crystal & space group & case & theory & remark & result & observed \\
\hline
Ta2NbCN2 & Cm & - & vdW-DF & - & E_f -1.06 eV atom⁻¹ & - \\
CSi & P3m1, no. 156 & - & PET-OMAD-S (machine-learned potential) & - & incompressibility 213 GPa & CSi (β (cubic), F-43m): bulk modulus 224 GPa \\
InGa2Al2P5 & Imm2 & - & SevenNet-l3i5 (machine-learned potential) & - & mean atomic volume 21.8 Å^3/atom & - \\
As2LaRu2 & I4/mmm, no. 139 & - & PET-OMAD-S (machine-learned potential) & - & mean atomic volume 18.3 Å^3/atom & - \\
MnN & I4/mmm, no. 139 & - & DFT (PBEsol) & - & mean atomic volume 8.5 Å^3/atom & - \\
BiSbSe2Te & - & 2D sheet, under an in-plane biaxial strain of -1% & PBE0@PBE & - & calculated bandgap 1.97 eV & - \\
GeSi & P3m1, no. 156 & +0.5% uniaxial deformation along [1-100] & HSE06@PBE & - & calculated lowest direct band-gap energy E_dir 1.107 eV & - \\
Mg2O3Zn & P-3m1, no. 164 & +2% uniaxial deformation along [0001] & DFT (PBE) & - & calculated lowest direct band-gap energy E_dir 2.836 eV & - \\
BrF4K & I4/mcm, no. 140 & - & r2SCAN meta-GGA & - & mean atomic volume 17.4 Å^3/atom & volume 17.61 Å³/atom (diffraction) \\
BaCaMn2O6 & P4/mmm, no. 123 & - & DFT (PBE) & not the ground state & E_f -2.17 eV atom⁻¹ & - \\
B3InN4 & C2/m, no. 12 & - & r2SCAN+rVV10 & - & CBM effective mass 0.77 m0 & - \\
CoF4Li & P21/c, no. 14 & - & DFT (PBE) & not the ground state & unit-cell edge length a 5.529 Å; b 4.785 Å; c lattice constant 5.636 Å; mass density 3.472 g/cc; mean nearest-neighbour distance 1.927 Å; lattice angle β of the conventional cell 114.5 deg & a = 5.435, b = 4.653, c = 5.539 Å (170 K, neutron powder diffraction, on the paper's own axes) \\